DFT results

Crystal	Symmetry	Method	Result	expt.
tetragonal Tl₂BeSiTe₄	#121	r2SCAN+rVV10	field gradient Vzz (Si) -0.054 ×10²¹ V/m²; field gradient's asymmetry (Si) 0.00; field gradient Vzz (Te) 39.2 ×10²¹ V/m²; field gradient's asymmetry (Te) 0.16	-
tetragonal Pd₄Zn₂GaGe	#123	r2SCAN	elastic constant (C11) 221 GPa; elastic constant (C12) 97.8 GPa; elastic constant (C13) 148 GPa; elastic constant (C33) 175 GPa; elastic constant (C44) 58.1 GPa; elastic constant (C66) 11.1 GPa	-
monoclinic Fe₂Pd₈Sn	#12	r2SCAN	elastic constant (C44) 69.4 GPa; elastic constant (C55) 34.8 GPa; elastic constant (C66) 74.5 GPa; elastic constant (C15) -19.1 GPa; elastic constant (C25) 5.6 GPa; elastic constant (C35) 13.3 GPa	-
Cu7Ag	Cmmm	r2SCAN	colour CIELAB (L*) 85; colour CIELAB (a*) 1; colour CIELAB (b*) 8; colour CIELAB (C*) 8	-
triclinic AgPdO(PO₄)	#2	HSE06	calculated least direct gap 0.68 eV	-
tetragonal Ta₅Ga₃	#140	r2SCAN	formation energy -0.33 eV per atom	formation enthalpy = -0.2933 eV/atom (powder, direct synthesis calorimetry at 1373 K)
monoclinic Ba₂LaMoO₆	#12	r2SCAN+U	elastic constant (C44) 29.0 GPa; elastic constant (C55) 67.0 GPa; elastic constant (C66) 28.1 GPa; elastic constant (C15) 15.8 GPa; elastic constant (C25) -18.7 GPa; elastic constant (C35) -16.7 GPa	-
orthorhombic AgAu₂Sn₂	#71	r2SCAN	electrons per atom (filled shells, Sn 5p) 2.6; band centre from the Fermi level (filled shells, Sn 5p) -3.40 eV	-
tetragonal Hf₂NbGe	#123	r2SCAN	field gradient Vzz (Hf) 1.26 ×10²¹ V/m²; field gradient's asymmetry (Hf) 0.00; quadrupole coupling size (Hf) 103 MHz; highest NQR line (Hf) 22.0 MHz; field gradient Vzz (Nb) 9.36 ×10²¹ V/m²; field gradient's asymmetry (Nb) 0.00	-
cubic HfTaCr₄	#216	r2SCAN	colour CIELAB (L*) 85; colour CIELAB (a*) -1; colour CIELAB (b*) 2; colour CIELAB (C*) 2	-
LaY3Co8P8	P4/mmm	r2SCAN	field gradient Vzz (La) -2.56 ×10²¹ V/m²; field gradient's asymmetry (La) 0.00; quadrupole coupling size (La) 12.7 MHz; highest NQR line (La) 2.73 MHz	-
Ca2V2O7	P-1	r2SCAN	elastic constant (C11) 183 GPa; elastic constant (C12) 44.3 GPa; elastic constant (C13) 60.4 GPa; elastic constant (C22) 152 GPa; elastic constant (C23) 32.1 GPa; elastic constant (C33) 139 GPa	-